First-principles data

TPSS run on galena (PbS) (Fm-3m), (001) surface, 17.7 Å film finished: EA = 3.33 eV [measured: PbS (Fm-3m): electron affinity = 4.6 eV (300 K)]
PBE+D3 run on InGaO3 (0001) (R-3, rhombohedral), 14.1-Å-thick slab (remark: doubtful: it includes the strain energy of another functional's geometry) finished: surface formation energy = 1.52 J/m²
WC run on CuO (P42/mmc) finished: enthalpy of formation = -0.59 eV/atom [measured: CuO (C2/c): formation enthalpy = -38.5 kcal/mol (291 K)]
SevenNet-l3i5 (machine-learned potential) run on hafnium disilicide (Fddd, orthorhombic), Ta incorporated on the Hf sublattice (TaHf), 1 in every 12 substituted finished: energy of substitution = 0.11 eV
PBE+SOC run on ZB gallium arsenide (110), 4.0-Å-thick slab finished: ionization energy = 5.09 eV [measured: ionisation energy = 5.56 eV ((110) face)]
LDA run on Hf2VRe3 (P6_3/mmc, hexagonal) (remark: doubtful: it includes the strain energy of another functional's geometry) finished: enthalpy of formation = -0.35 eV/atom
GFN1-xTB (tight binding) run on CSi5 (C2/m, monoclinic) finished: average volume per atom = 18.1 Å³/atom
HSE06@PBE run on CdBiS2Cl (Pnma), (001) surface, 18.8 Å film finished: EA = 3.77 eV
rev-vdW-DF2 run on GeBiSbS4 (R3m, rhombohedral) finished: lattice parameter along the a axis = 3.913 Å, c = 37.72 Å
LDA run on ordered Mg0.4Cd0.4Hg0.2S0.2Se0.8 (Pm, monoclinic) (remark: doubtful: it includes the strain energy of another functional's geometry) finished: ΔE_mix vs. R3m Cd4HgSSe4 and R3m Mg4HgSSe4 = 3.594 meV atom⁻¹
PBEsol run on NbW7C8 (Fm-3m, cubic) finished: density ρ = 14.81 g/cm3, mean nearest-neighbour (NN) spacing = 2.171 Å, lattice parameter along the a axis = 8.715 Å, average distance from Nb to its 6 nearest neighbors = 2.200 Å, average distance from W to its 6 nearest neighbors = 2.176 Å
PBE+rVV10L run on InAl2As3 (P3m1, trigonal), neutral vacancy on the In sublattice (VIn), 24-atom supercell finished: calculated widest gap in the density of states around E_F = 0.816 eV, calculated energy of the lowest unoccupied state relative to the highest occupied state = 0.000 eV
LDA run on rutile TiO2 (P42/mnm), (001) surface, 5.8 Å film finished: ionization energy = 7.10 eV [measured: ionisation energy = 7.36 eV (single crystal, (001) face, photoelectron spectroscopy)]
HSE06@PBE run on AlBN2 (Cm), (010) surface, 8.2 Å film finished: ionization energy = 5.61 eV
PBEsol run on ScIn3Ga2N6 (Cm) finished: calculated bandgap = 0.78 eV
PBE run on MnCoPd2 (110) (Pmmm, orthorhombic), 8.9-Å-thick slab finished: near-Fermi-level density of states (DOS, window half-width ≈ 0.2 eV) = 0.999 states/eV per atom, spin polarization ratio near the Fermi energy = -65.84 %, maximum site-projected spin moment = 3.972 μ_B
PBEsol run on B2 nickel monoaluminide (110), 6.1-Å-thick slab finished: near-Fermi-level density of states (DOS, window half-width ≈ 0.2 eV) = 0.480 states/eV per atom
PBE run on PbGeCTe (P3m1, trigonal), atomically thin sheet, layer number N = 1 finished: near-Fermi-level density of states (DOS, window half-width ≈ 0.2 eV) = 0.227 states/eV per atom
LDA run on ScSb3SeTe5 (Cm, monoclinic), atomically thin sheet, layer number N = 1 (remark: doubtful) finished: EA = 4.14 eV
PBE run on R8 germanium (11-20) (R-3, rhombohedral), H-terminated 17.5 Å slab (remark: doubtful) finished: near-Fermi-level density of states (DOS, window half-width ≈ 0.2 eV) = 0.042 states/eV per atom
r2SCAN run on NaCl-type tin selenide (001), 12.0-Å-thick slab finished: ionization energy = 4.33 eV [measured: SnSe (orthorhombic (GeS-type, Pnma)): ionisation energy = 4.92 eV ((100) face, XPS secondary cut-off)]
PBE0@PBE run on Ca2PbF6 (P-3m1), (10-10) surface, 3.5 Å film finished: ionization energy = 9.12 eV
RPBE run on hafnium carbide, (001)-oriented film, roughly 9 Å in thickness, outermost Hf sites occupied by Nb finished: near-Fermi-level density of states (DOS, window half-width ≈ 0.2 eV) = 0.202 states/eV per atom
LDA run on yuanjiangite (AuSn), (11-20)-oriented surface, 6.5-Å-thick slab finished: surface formation energy = 0.92 J/m²
r2SCAN run on LuAu2In (Fm-3m), (110) surface, 4.9 Å film finished: WF = 4.13 eV
r2SCAN run on Pt3PdSi4 (Pm), Ni substituting for Pt (site 2 of 3), 1 in 12 finished: near-Fermi-level density of states (DOS, window half-width ≈ 0.4 eV) = 0.249 states/eV per atom
MACE-MPA-0 (machine-learned potential) run on V2NbBC2 (P3m1, trigonal) finished: K_0 = 297 GPa
MACE-MPA-0+D3(BJ) (machine-learned potential) run on Ga6Se3Te2S, atomically thin sheet (remark: doubtful: the cell and its end members may not have kept one structure) finished: mixing enthalpy ΔH_mix with respect to Ga2SeS and Ga2SeTe in the same 2D structure = -6.287 meV atom⁻¹
PBE run on ordered InAlSe1.5Te1.5, atomically thin sheet (remark: doubtful) finished: ionization energy = 5.36 eV
WC run on CsKAg2O2 (Immm) (remark: doubtful: it includes the strain energy of another functional's geometry) finished: ΔE_mix vs. I4/mmm CsAgO and I4/mmm KAgO = 17.45 meV atom⁻¹
PBE0@PBE run on BaMg2P2 (P-3m1), (11-20) surface, 13.2 Å film finished: EA = 2.10 eV
r2SCAN run on In5GaN6 (Pmm2, orthorhombic) finished: calculated energy of the lowest unoccupied state relative to the highest occupied state = 0.000 eV